Computed values

Crystal & Symmetry & System & expt. & Theory & Remark & Result \\
\hline
Ti₃WO₈ & P2/m, no. 10 & - & - & GGA-PBEsol & - & minimum first-shell coordination distance d_min of Ti 1.906 Å; maximum first-shell bond length around titanium 2.006 Å \\
ordered InP₀.₂₅As₀.₇₅ & R3m, no. 160 & at 1 GPa & - & GFN1-xTB (tight binding) & - & mean atomic volume 27.2 A^3/atom \\
CuAu-ordered Ga₀.₅Al₀.₅N & P-4m2, no. 115 & - & Ga0.5Al0.5N (alloy, P63mc): electronic permittivity = 4.4 (film, in the basal plane, infrared ellipsometry) & GGA-PBE & - & lowest zone-center optical phonon frequency (negative if imaginary) 249.9 cm^-1; mean clamped-ion dielectric constant 5.227; directionally averaged long-wavelength refractive index 2.286; signed birefringence (nε − nω) -0.007 \\
KBSi2O6 & P212121 & at 4.5 GPa & - & GGA-PBEsol & doubtful & harmonic mean of the directional hole effective masses 9.067 m_e \\
CrHfCN & P3m1, no. 156 & - & - & PET-OMat-S (machine-learned potential) & - & elastic tensor component C44 162.9 GPa; Voigt-Reuss-Hill Poisson ratio ν_VRH 0.241; longitudinal sound speed in the polycrystalline material 7.150 km/s; transverse acoustic velocity vT in polycrystalline form 4.178 km/s; θD from the mean sound velocity 637.1 K \\
Fe₂CdSiO₆ & P-3m1, no. 164 & - & - & PET-OMat-S (machine-learned potential) & - & lowest zone-center optical phonon frequency (negative if imaginary) -215.2 cm^-1 \\
PtHfSe₄ & C2/m, no. 12 & - & - & LDA & - & DOS within ~0.2 eV of EF 0.139 states/eV per atom \\
AlGa₂In₂As₅ & R3m, no. 160 & +1% biaxial strain in the (0001) plane & - & GFN1-xTB (tight binding) & - & energy relative to the unstrained structure 1.485 meV/atom; average of the two in-plane principal stresses (tension taken as positive) 0.955 GPa \\
Al₅InN₆ & R32, no. 155 & - & - & GGA-PBE & without LO-TO splitting & highest optical phonon frequency at Γ 786 cm^-1 \\
Be4I5Br3 & P1 & -1.5% biaxial strain in the (001) plane, other dimensions held & - & r2SCAN+D3(BJ) & - & mean nearest-neighbour distance 2.283 Å; minimum first-shell coordination distance d_min of Br 2.189 Å; maximum first-shell bond length around bromine 2.193 Å \\
NbVO5 & Cm & +2.4% biaxial strain in the (010) plane & - & GGA-PBEsol & - & (010) out-of-plane strain -1.610 % \\
double perovskite AgCs₂AsCl₆ & Fm-3m, no. 225 & - & - & GGA-PBE & - & average electron effective mass 0.34 m_e \\